{"compound": "AgBiPI (112̄0) surface", "space_group": "R3m, rhombohedral", "system": "8.1 Å thick film", "method": "HSE", "ionisation energy [eV]": 5.3}
{"compound": "indium gallium aluminum arsenide (InGaAlAs₃)", "space_group": "Imm2, orthorhombic", "system": "(010)-oriented surface, 8.2 Å thick film", "method": "r²SCAN", "ionisation energy [eV]": 5.3}
{"compound": "Sn₂GeSeTe₂ (112̄0) surface", "space_group": "P3m1, trigonal", "system": "6.4 Å thick film", "method": "revPBE", "ionisation energy [eV]": 4.3}
{"compound": "baddeleyite-type titanium(IV) oxide (001) surface", "space_group": "P2₁/c, monoclinic", "system": "7.5 Å thick film", "measured": "TiO2 (P42/mnm): ionisation energy 7.57 eV (single crystal, (001) face, UPS work function plus XPS valence-band edge)", "method": "GGA-PBE", "ionisation energy [eV]": 7.6}
{"compound": "zincblende gallium mononitride (110) surface", "system": "9.7 Å thick film", "measured": "GaN (P63mc): ionisation energy 7.5 eV (p-type; sum of electron affinity and band gap)", "method": "HSE", "ionisation energy [eV]": 6.6}
{"compound": "arsenic", "space_group": "Cmce, orthorhombic", "system": "two-dimensional crystal, 1L nanosheet", "method": "DFT-LDA", "ionisation energy [eV]": 4.9}
{"compound": "silver bismuth sulphide (112̄0) surface", "space_group": "R3̄m, rhombohedral", "system": "8.3 Å thick film", "method": "HSE", "ionisation energy [eV]": 5.7}
{"compound": "gallium aluminum arsenide (Ga₂AlAs₃)", "space_group": "P3m1, trigonal", "system": "(112̄0)-oriented surface, 6.0 Å thick film", "method": "PBE+D3(BJ)", "ionisation energy [eV]": 5.1}
{"compound": "ScSbSe₂Te", "space_group": "R3m, rhombohedral", "system": "two-dimensional crystal, 1L nanosheet", "method": "DFT-LDA", "remark": "doubtful", "ionisation energy [eV]": 4.7}
{"compound": "vacancy-ordered double perovskite Rb2SnCl6", "space_group": "Fm-3m", "system": "(111) surface, 11.7 Å film", "method": "PBE0@PBE", "ionisation energy [eV]": 8.3}
{"compound": "gallium(III) antimonide (110) surface", "system": "10.7 Å thick film", "measured": "ionisation energy 4.79 eV (single crystal, (110) face, 1x1 surface)", "method": "DFT-LDA", "ionisation energy [eV]": 4.7}
{"compound": "GeBi2S2Te2", "space_group": "R3m", "system": "sheet, 2 layers", "method": "GGA-PBE", "remark": "doubtful", "ionisation energy [eV]": 5.5}
{"compound": "indium aluminum phosphide (InAl₂P₃)", "space_group": "Cmc2₁, orthorhombic", "system": "(100)-oriented surface, 12.0 Å thick film", "method": "rev-vdW-DF2", "ionisation energy [eV]": 5.8}
{"compound": "rubidium hexafluoroarsenate(V)", "space_group": "R3̄, rhombohedral", "system": "(112̄0)-oriented surface, 7.6 Å thick film", "method": "DFT-LDA", "ionisation energy [eV]": 9.5}
{"compound": "SiGe", "space_group": "P-6m2", "system": "(0001) surface, 12.9 Å film, hydrogen-capped", "method": "HSE06@PBE", "ionisation energy [eV]": 4.6}
{"compound": "bulk Janus 3R-MoSSe", "system": "two-dimensional crystal, 1L nanosheet", "method": "GGA-PBE", "remark": "doubtful", "ionisation energy [eV]": 5.2}
{"compound": "Sb₂Se₂Te", "space_group": "R3̄m, rhombohedral", "system": "two-dimensional crystal, 1L nanosheet", "method": "PBE+D3", "ionisation energy [eV]": 5.4}
{"compound": "lautite (CuAsS)", "system": "(010)-oriented surface, 3.8 Å thick film", "method": "GGA-PBEsol", "ionisation energy [eV]": 5.0}
{"compound": "HfSiO4", "space_group": "I41/amd", "system": "(110) surface, 6.9 Å film", "method": "DFT-LDA", "ionisation energy [eV]": 8.1}
{"compound": "lead sulphite (010) surface", "space_group": "P2₁/m, monoclinic", "system": "10.8 Å thick film", "method": "HSE06@PBE", "ionisation energy [eV]": 6.9}
{"compound": "wurtzite boron monophosphide (101̄0) surface", "system": "8.3 Å thick film", "method": "GGA-PBE", "ionisation energy [eV]": 5.1}
{"compound": "GeSi₂ (112̄0) surface", "space_group": "P3m1, trigonal", "system": "H-passivated thin film, t = 3.9 Å", "method": "GGA-PBE", "ionisation energy [eV]": 5.1}
{"compound": "SnSi2Ge3", "space_group": "I-4m2", "system": "(100) surface, 6.1 Å film, hydrogen-capped", "method": "r²SCAN", "ionisation energy [eV]": 4.6}
{"compound": "magnesium cadmium sulfide (MgCd₃S₄)", "space_group": "P2₁/m, monoclinic", "system": "(010)-oriented surface, 7.6 Å thick film", "method": "GGA-PBEsol", "ionisation energy [eV]": 5.2}
{"compound": "BaSnPCl", "system": "two-dimensional crystal", "method": "GGA-PBEsol", "remark": "doubtful", "ionisation energy [eV]": 4.9}
{"compound": "WMo2S6", "space_group": "Cm", "system": "sheet, 2 layers", "method": "PBE+D3(BJ)", "remark": "doubtful", "ionisation energy [eV]": 5.3}
{"compound": "4H-Ge", "space_group": "P63/mmc", "system": "(10-10) surface, 13.9 Å film, hydrogen-capped", "method": "r2SCAN+D3(BJ)", "ionisation energy [eV]": 4.4}
{"compound": "chromic iodide", "system": "two-dimensional crystal", "method": "r²SCAN", "ionisation energy [eV]": 6.0}
{"compound": "magnesium zinc oxide (Mg₃ZnO₄)", "space_group": "C2/m, monoclinic", "system": "(010)-oriented surface, 6.0 Å thick film", "method": "RPBE", "ionisation energy [eV]": 4.6}
{"compound": "sodium silicide (NaSi₂)", "space_group": "P4₁32, cubic", "system": "(001)-oriented surface, 6.4 Å thick film", "method": "GGA-PBE", "ionisation energy [eV]": 4.1}
{"compound": "rocksalt lead monoselenide (001) surface", "system": "12.2 Å thick film", "method": "HSE03", "ionisation energy [eV]": 4.6}
{"compound": "Ta3N5", "space_group": "Cmcm", "system": "(001) surface, 5.1 Å film", "measured": "Ta3N5 (orthorhombic, Cmcm): ionisation energy 6.2 eV (nanostructure, UPS)", "method": "optB88-vdW", "ionisation energy [eV]": 5.3}